Y4IrPd2 [R-3m] was studied in r2SCAN, where its electric field gradient V_zz at Ir equals 3.21 ×10²¹ V/m², its asymmetry parameter of the electric field gradient at Ir equals 0.00, its Ir NQCC (absolute value) equals 63.4 MHz and its highest Ir NQR frequency equals 31.7 MHz. Within r2SCAN, Pt2NiIn [I4/mmm] is found to have an electric field gradient V_zz at Pt of 14.3 ×10²¹ V/m² and an asymmetry parameter of the electric field gradient at Pt of 0.05. Ta4GaSi [P4/mcc] was studied in r2SCAN, where its lowest plasmon energy ħω_pl equals 19.33 eV and its spectral width of the hyperbolic regime equals 0.00 eV. CB electrons in PZT 80/20 (Pb5Zr4TiO15) [Cm] was studied in r2SCAN with spin–orbit coupling, where its 300 K Seebeck coefficient when doped to 1e+18 carriers per cubic centimeter equals -498 μV/K, its 300 K Seebeck coefficient when doped to 1e+19 carriers per cubic centimeter equals -305 μV/K, its 300 K Seebeck coefficient when doped to 1e+20 carriers per cubic centimeter equals -143 μV/K and its 300 K Seebeck coefficient when doped to 1e+21 carriers per cubic centimeter equals -47 μV/K. Within r2SCAN, mohite (dicopper tin trisulfide) is found to have a root mean square displacement (RMSD) of S along the crystallographic a axis at 298 K of 0.098 Å, an rms vibrational amplitude of S in the b direction at 298 K of 0.098 Å and a √⟨u_c²⟩ of S at 298 K of 0.101 Å. Within r2SCAN, Pt4SeS3 [P-4m2] is found to have a hole polaron effective mass of 0.90 m_0. Within r2SCAN with HSE06 band edges, a tungsten substitutional on niobium in BaNbSbO6 [P-31c] is found to have a (+/0) donor level above the valence band of 3.40 eV, a (+/0) donor level below the conduction band of 0.81 eV, a (0/-) acceptor level above the valence band of 3.90 eV and a (0/-) acceptor level below the conduction band of 0.31 eV. Within r2SCAN, LaMgCo2Ge2 [P4mm] is found to have a θ_CW of 174 K. Within r2SCAN with spin–orbit coupling, MnPd7Bi2As2 [I4/mmm] is found to have a m_orb(Mn) for M ∥ c of 0.014 Bohr magnetons, a m_orb(As) for M ∥ c of 0.001 Bohr magnetons, an orbital moment μ_L of Mn with magnetisation parallel to [110] of 0.012 Bohr magnetons and an orbital moment μ_L of As with magnetisation parallel to [110] of 0.003 Bohr magnetons. Within vdW-DF3-opt2, Li [Im-3m] is found to have an aggregate shear modulus of 4.40 GPa, a Young's modulus of a randomly oriented polycrystal of 12.0 GPa, an isotropic Poisson's ratio of 0.358, an elastic stiffness constant C11 of 15.0 GPa, an elastic stiffness constant C12 of 13.6 GPa and an elastic stiffness constant C13 of 13.6 GPa. In experiments on it, the shear modulus is 4.22 GPa, the Young's modulus is 11.7 GPa (bcc), the Poisson's ratio is 0.35 (298 K, Hill average of elastic constants measured by nanoindentation), the C11 is 13.5 GPa (bcc, 298 K) and the C12 is 11.4 GPa (300 K). Within r2SCAN+rVV10, monolayer PdSe2 contacted by IrTe2 is found to have a vacuum level shift on adding the 2D layer of 0.002 eV. Holes in SrIrIn4 [Pmma] was studied in r2SCAN with spin–orbit coupling (remark: The undoped crystal's own electrons and holes change the coefficient by 10 μV/K or more up to 10²¹ per cm³ at 300 K, up to 10²¹ at 600 K and up to 10²¹ at 900 K, and the second set's often at heavier doping and lower temperature too. Those values hang on the overlap, and on giving electrons and holes the same relaxation time), where its 900 K Seebeck coefficient when doped to 1e+18 carriers per cubic centimeter equals 7 μV/K, its 900 K Seebeck coefficient when doped to 1e+19 carriers per cubic centimeter equals 7 μV/K, its 900 K Seebeck coefficient when doped to 1e+20 carriers per cubic centimeter equals 7 μV/K and its 900 K Seebeck coefficient when doped to 1e+21 carriers per cubic centimeter equals 6 μV/K.